1. RbTlI2 in R3m: WC calculated smallest direct gap 2.818 eV
2. SnGeO2 in No. 129, -1% uniaxial deformation along [100]: rVV10 energy relative to the unstrained cell 0.032 meV/atom, uniaxial stress, positive in tension -0.060 GPa
3. VIrGa in P-62m: PBEsol lowest optical phonon at the zone centre (negative if imaginary) 83.37 cm⁻¹
4. BaAlCu2 intermetallic in No. 160: SevenNet-l3i5 (machine-learned potential) lowest optical phonon at the zone centre (negative if imaginary) 51.83 cm⁻¹
5. zirconium niobium aluminum carbide ZrNb3Al2C2 in No. 156: r²SCAN+rVV10 volume 15.2 Å³ per atom
6. niobium vanadium carbide NbVC in No. 129: r2SCAN volume 12.2 Å³ per atom
7. LaPd4Cu intermetallic in No. 65: LDA density of states within about 0.2 eV of the Fermi level 0.509 states/eV per atom
8. K2SeSO8 in No. 1: PBEsol bulk modulus 16 GPa
9. strontium lead fluoride SrPbF6 in No. 149: MS0 volume 18.4 Å³ per atom [experiment: SrPbF6 (P42/mmc): volume 15.20 Å³/atom (diffraction)]
10. lanthanum iridium phosphide LaIrP in No. 109: LDA energy of formation -1.21 eV per atom
11. cesium magnesium silver telluride CsMgAgTe2 in No. 119: PBEsol static permittivity 10.6
12. Ba2CaTaO6 in C2/m: MACE-MPA-0 (machine-learned potential) lowest optical phonon at the zone centre (negative if imaginary) 19.49 cm⁻¹